## PbS in R3
GGA-PBE results
cell volume per atom: 47 Å^3/atom
experiment: PbS (Fm-3m): volume = 26.15 Å³/atom (diffraction)

## tetragonal IrVO4 in I41md
r²SCAN results
saturation magnetisation μ_0M_s: 0.00 T

## monoclinic Pb(OH)2·H2O in P21
r²SCAN+rVV10 results
magnetic moment per atom: 0.0 μB/atom

## tetragonal Sc2Tl in P4/nmm
a learned potential, on a structure that the potential relaxed and DFT didn't results
equilibrium volume V0 from ML force field relaxation only (no DFT relaxation): 23.61 Å^3/atom
MLIP formation energy (MLIP-relaxed structure, no DFT relaxation): -0.307 eV per atom
ML-potential decomposition energy (negative if stable, structure relaxed by the potential and not by DFT): 72 meV per atom

## YBr in P4/nmm
r²SCAN+rVV10 results
cell volume per atom: 28 Å^3/atom

## cubic TiCo in Pm-3m
GGA-PBEsol results
remark: the magnetic order is undecided
magnetic moment per atom: 0.4 μB/atom

## Na5EuO4 in P-42m
r²SCAN results
formation enthalpy: -1.7 eV per atom

## rhombohedral NbVBr6 in R-3
r²SCAN+U results
computed electronic band gap: 0.4 eV

## MoCoB in Pnma
r²SCAN results
bulk modulus B0: 329 GPa

## rhombohedral AcAgO2 in R-3m
r²SCAN results
cell volume per atom: 21 Å^3/atom

## cubic K3MoF6 in Fm-3m
r²SCAN results
mass density: 2.98 g/cc
cohesive energy (E_coh): 4.21 eV per atom
experiment: density = 3.23 g/cm³ ((NH4)3FeF6 type)

## SrTh2O4(O2) in P63/mmc
r²SCAN, of the electrons alone, at long wavelengths results
real part of the refractive index: 2.009
optical birefringence: 0.043